{"compound": "cubic BaZrO3", "space_group": "Pm-3m", "system": "on the r2SCAN+rVV10 structure", "method": "r²SCAN", "electronic contribution to the dielectric constant": 4.48, "observed": "electronic permittivity 4"}
{"compound": "chalcopyrite-type ZnGeP2", "method": "GGA-PBEsol", "electronic contribution to the dielectric constant": 12.3, "observed": "electronic permittivity 10.07 (chalcopyrite)"}
{"compound": "corundum-type Mg4Ta2O9", "space_group": "P-3c1", "method": "PBE0", "electronic contribution to the dielectric constant": 3.45}
{"compound": "spinel Cr2CoO4", "system": "based on the r²SCAN + U crystal structure", "method": "HSE06", "remark": "on the structure from r²SCAN+U", "electronic contribution to the dielectric constant": 4.70}
{"compound": "β-PbF2", "system": "based on the r2SCAN crystal structure", "method": "r2SCAN with spin-orbit coupling, by independent particles and with the shift to HSE06's gap", "electronic contribution to the dielectric constant": 3.36, "observed": "electronic permittivity 2.9 (fluorite, approximate value)"}
{"compound": "cubic SrF2", "space_group": "Fm-3m", "method": "B3LYP", "electronic contribution to the dielectric constant": 2.08, "observed": "electronic permittivity 2.07 (fluorite, 80 K)"}
{"compound": "Ga2BaGe2O8", "space_group": "P21/c, monoclinic", "method": "r²SCAN", "electronic contribution to the dielectric constant": 2.88}
{"compound": "VMg2BiO6", "space_group": "Pnma, orthorhombic", "method": "revPBE+D3", "electronic contribution to the dielectric constant": 4.04}
{"compound": "tetragonal KN3", "space_group": "I4/mcm", "system": "on the r2SCAN structure", "method": "r2SCAN with independent particles and r2SCAN's gap", "electronic contribution to the dielectric constant": 3.22, "observed": "electronic permittivity 2.3"}
{"compound": "ZnSe", "system": "based on the r2SCAN crystal structure", "method": "r2SCAN with independent particles and r2SCAN's gap", "electronic contribution to the dielectric constant": 6.55, "observed": "electronic permittivity 5.9"}
{"compound": "perovskite KZnF3", "space_group": "Pm-3m", "method": "r2SCAN0", "electronic contribution to the dielectric constant": 2.14, "observed": "electronic permittivity 2.17 (single crystal, infrared reflectivity at room temperature)"}
{"compound": "2H-MoSe2", "space_group": "P63/mmc, hexagonal", "method": "B3LYP", "remark": "it relaxed far from the starting structure", "electronic contribution to the dielectric constant": 8.10, "observed": "electronic permittivity 17.1 (2H, in the basal plane, infrared reflectivity)"}
{"compound": "LiF", "method": "revPBE+D3", "electronic contribution to the dielectric constant": 2.05, "observed": "electronic permittivity 1.96"}
{"compound": "holmium orthoferrite (FeHoO3)", "method": "revPBE", "electronic contribution to the dielectric constant": 10.4}
{"compound": "rock-salt BaO", "space_group": "Fm-3m, cubic", "system": "based on the r2SCAN crystal structure", "method": "r2SCAN with independent particles and r2SCAN's gap", "electronic contribution to the dielectric constant": 3.99, "observed": "electronic permittivity 3.83 (rocksalt)"}
{"compound": "Ba2YbTaO6", "space_group": "Fm-3m", "method": "HSE06", "electronic contribution to the dielectric constant": 4.11}
{"compound": "α-NbO2", "space_group": "I41/a", "method": "r2SCANh", "electronic contribution to the dielectric constant": 7.48, "observed": "electronic permittivity 7.2 (low-temperature phase (distorted rutile), in the basal plane, 298 K, IR reflectance oscillator fit)"}
{"compound": "Ca2AlNbO6", "space_group": "P21/c", "method": "r²SCAN", "electronic contribution to the dielectric constant": 4.22}
{"compound": "YAlO3", "space_group": "Pnma", "method": "r²SCAN", "electronic contribution to the dielectric constant": 3.83, "observed": "electronic permittivity 3.625 (orthorhombic distorted perovskite (Pbnm), single crystal, along b, 300 K, spectroscopic ellipsometry)"}
{"compound": "distorted inverse spinel VCuLiO4", "method": "revPBE", "remark": "it relaxed far from the starting structure", "electronic contribution to the dielectric constant": 5.37}
{"compound": "rock-salt MgS", "space_group": "Fm-3m, cubic", "method": "r2SCANh", "electronic contribution to the dielectric constant": 4.78, "observed": "electronic permittivity 5.1 (rock salt)"}
{"compound": "FeBr2", "space_group": "P-3m1, trigonal", "system": "at the r2SCAN+U+rVV10 geometry", "method": "r2SCAN+U+rVV10 with independent particles and HSE06's gap", "electronic contribution to the dielectric constant": 4.14}
{"compound": "rock-salt AgBr", "space_group": "Fm-3m, cubic", "method": "GGA-PBEsol", "electronic contribution to the dielectric constant": 6.54, "observed": "electronic permittivity 4.68 (used in low-temperature polaron analysis)"}
{"compound": "zircon (ZrSiO4)", "method": "revPBE+D3", "electronic contribution to the dielectric constant": 4.15, "observed": "electronic permittivity 3.84 (zircon, at optical frequencies, approximate)"}